## ilmenite-type NaNbO3 (R-3)
DFT (PBEsol) results
lattice constant a: 5.331 Å
lattice constant c: 15.61 Å
density: 4.252 g/cm³
mean distance to the nearest neighbour: 1.986 Å
mean distance from Na to its 6 nearest neighbours: 2.408 Å
experiment: a = 5.335, c = 15.611 Å (powder, Powder X-ray Rietveld refinement); NaNbO3 (perovskite type): density 4.556 g/cm³ (X-ray cell volume)

## TaNbCN (Pmm2)
DFT (PBEsol) results
lattice constant a: 3.124 Å
lattice constant b: 4.393 Å
lattice constant c: 6.290 Å

## ordered W0.5Mo0.5S2 (Pmma), In replacing Mo (InMo), 1 in 4
PBE+D3(BJ) results
lattice constant a: 11.96 Å
lattice constant b: 3.224 Å
lattice constant c: 5.588 Å
mean distance from the doped site to its 6 nearest neighbours: 2.541 Å
change in volume per atom: 3.485 %

## β-CsCl
DFT (PBEsol) results
lattice constant a: 6.891 Å
density: 3.417 g/cm³
mean distance to the nearest neighbour: 3.446 Å
mean distance from Cs to its 6 nearest neighbours: 3.446 Å
experiment: a = 7.11 Å (β (B1, rock-salt), high-temperature phase, above 730 K), density 3.23 g/cm³ (halite type, high-temperature phase)

## CuPt-ordered InGaP2 (R3m), Mg substituting for In, 25% Mg
DFT (PBEsol) results
lattice constant a: 3.963 Å
lattice constant c: 19.81 Å
mean distance from the doped site to its 4 nearest neighbours: 2.465 Å
change in volume per atom: -1.125 %

## VWN2 (Pmm2)
DFT (r2SCAN) results
lattice constant a: 2.760 Å
lattice constant b: 2.817 Å
lattice constant c: 4.854 Å

## ZnAl2 (P-3m1), under -3% of biaxial strain in the (0001) plane ({111} on the underlying cubic axes)
DFT (PBE) results
lattice constant a: 2.741 Å
lattice constant c: 7.155 Å

## Zr6CN5 (P-3m1)
DFT (r2SCAN) results
lattice constant a: 3.262 Å
lattice constant c: 15.95 Å